Within DFT-r2SCAN, SrAu2SiS4 (space group I222) is found to have a me* of 0.31 m0.

Within DFT-HSE06, Ti2S (space group P63/mmc) is found to have a stiffness matrix element C33 of 323.5 GPa, a stiffness matrix element C44 of 114.3 GPa, a νH of 0.320, a polycrystalline longitudinal sound velocity of 7.053 km s⁻¹, a transverse wave speed cT in a polycrystalline solid of 3.630 km s⁻¹ and a ΘD (elastic) of 483.2 K.

Within GLLB-SC, baddeleyite titanium dioxide is found to have a theoretical energy band gap of 4.3 eV. In the lab, TiO2 (phase not stated) shows a band gap of 3.0 eV (bulk).

Within DFT-PBEsol, Sr2Sn2Bi (space group Cmmm) (remark: without LO-TO splitting) is found to have a top zone-centre optical mode of 174 cm-1.

Within rVV10, C28Cl14O6 (space group P21/c) (remark: doubtful) is found to have a mh* (harmonic average over directions) of 2.783 m0.

Within r²SCAN+rVV10, CdPtSn (space group F-43m) is found to have a formation energy per atom of -0.4 eV atom⁻¹.

Within LAK, Pb5GeO8 (space group P-1) (same cell size and shape as SnPb5O8) is found to have a threshold energy for strong absorption (10 per micrometer) of 2.905 eV, a reflectance (589 nm) of 18.59 %, a n(589 nm) of 2.516, a 589 nm extinction coefficient of 0.000, a n(193 nm) of 1.628 and a 193 nm extinction coefficient of 1.439.

Within r²SCAN+SOC, Ti5NbCu6 (space group Immm) is found to have a formation energy per atom of -0.1 eV atom⁻¹.

CoPd2 (space group I4/mmm) was studied in DFT-PBEsol, where its bulk elastic modulus equals 208 GPa.

Within rVV10, C12H10Cl2ZnN2O4 (space group P-1) (under uniaxial strain of +3% in the [100] direction, other dimensions fixed) is found to have an energy relative to the unstrained structure of 0.896 meV per atom and a uniaxial stress (tension positive) of 0.855 GPa.

Within DFT (LDA), cubic potassium hexabromotellurate is found to have a theoretical energy band gap of 1.9 eV. Experiment gives K2TeBr6 (P21/c) an optical gap of 2.17 eV (optical).

AgAu3Bi4O8 (space group Imm2) was studied in HLE17, where its mh* (harmonic average over directions) equals 1.895 m0.

P3AsS6 (space group P21/m) was studied in rev-vdW-DF2, where its theoretical energy band gap equals 0.3 eV.

AsSb (space group C2/m) was studied in rev-vdW-DF2, where its density of electronic states g(E) within roughly 0.2 eV on either side of the Fermi level equals 0.077 states/eV per atom.

Within DFT-HSE06, PuRhAl (space group P-62m) (remark: not the ground state; doubtful: it relaxed to a cell whose proportions differ from the given one's by over 8%) is found to have a net spin moment of 1.8 μB/atom.

HfNiSiAs (space group P4/nmm) was studied in DFT-PBEsol, where its formation energy per atom equals -0.7 eV atom⁻¹.

Sc2BiS (space group R-3m) was studied in DFT-PBEsol, where its formation energy per atom equals -1.3 eV atom⁻¹.

Within DFT-PBEsol, Rb3AlF6 (space group I4/m) is found to have a wavenumber of the lowest-lying optical phonon at the Brillouin zone centre (negative if imaginary) of 19.26 cm-1, a mean high-frequency relative permittivity of 2.098, an orientationally averaged refractive index in the long-wavelength limit of 1.448 and a birefringence Δn (ne − no) of 0.009.

Within DFT-PBEsol, Fe7Ni (space group Fm-3m) (remark: not the ground state; doubtful) is found to have a mean atomic volume of 10 Å³ per atom.

Within DFT-HSE06, InBi (space group P4/mmm) (at 2 GPa) (remark: doubtful) is found to have a Fermi velocity averaged over the Fermi surface of 10.21 10⁵ m/s.

yttrium monocarbide (space group Fm-3m) was studied in SOGGA11, where its density of electronic states g(E) within roughly 0.2 eV on either side of the Fermi level equals 0.830 states/eV per atom, its Fermi velocity averaged over the Fermi surface equals 5.340 10⁵ m/s and its relative energy vs. the Cmcm polymorph equals -40.91 meV per atom.

Within DFT-PBEsol, V2OF5 (space group C2) ((001) biaxial strain, ε = -3.6%) is found to have a theoretical energy band gap of 0.0 eV.

Within DFT-r2SCAN, ordered Hg0.75Mg0.25S (space group Amm2) (remark: without LO-TO splitting) is found to have a top zone-centre optical mode of 331 cm-1.

Ruddlesden-Popper Ba4Zr3S10 (space group I4/mmm) was studied in DFT-HSE06, where its theoretical smallest direct gap equals 1.573 eV.

Within SevenNet-l3i5 (machine-learned potential), InGeO3 (space group P-31m) is found to have a Hill shear modulus of 37.18 GPa, a Young's modulus (Voigt–Reuss–Hill average) of 98.09 GPa, a stiffness matrix element C11 of 177.8 GPa, a stiffness matrix element C12 of 79.13 GPa, a stiffness matrix element C13 of 49.37 GPa and a stiffness matrix element C33 of 124.5 GPa.

Within DFT-PBEsol, triiron aluminide (space group I4/mmm) ((001) biaxial strain, ε = -2%) is found to have a unit-cell parameter a of 3.908 Å, a cell parameter along the c axis of 11.89 Å, a D_calc of 7.117 g cm⁻³, a mean distance to the closest neighbouring atom of 2.450 Å, a shortest Al–X distance (X in the first shell) of 2.447 Å and a maximum first-shell bond length around aluminum of 2.462 Å. In the lab, unstrained Fe3Al (DO3, Fm-3m) shows a density of 6720 kg/m³ (nominal Fe3Al, alloy listed with about 2.5 wt% Cr and 1 wt% Nb).

HfNb2WC4 (space group R3m) was studied in PET-OMAD-S (machine-learned potential), where its stiffness matrix element C44 equals 186.4 GPa, its νH equals 0.275, its polycrystalline longitudinal sound velocity equals 6.541 km s⁻¹, its transverse wave speed cT in a polycrystalline solid equals 3.646 km s⁻¹ and its ΘD (elastic) equals 542.3 K.

Within PET-OMat-S (machine-learned potential), Cu5AgP (space group P4/mmm) is found to have a mean atomic volume of 14 Å³ per atom.

ordered Mg2Si0.5Ge0.5O4 (space group F-43m) ((001) biaxial strain, ε = +1.5%) was studied in DFT-r2SCAN, where its mean atomic volume equals 10 Å³ per atom.

Within r²SCAN+SOC, VCo4Ga3 (space group I4/mmm) is found to have a net spin moment of 0.3 μB/atom.

Within DFT (LDA), ordered NiSi0.5Ge0.5 (space group Fm-3m) is found to have a mean atomic volume of 11 Å³ per atom.

Within DFT-r2SCAN, Co3Pd5 (space group P4/mmm) (biaxially strained by +3% in the (001) plane, cell otherwise fixed) is found to have a net spin moment of 1.0 μB/atom.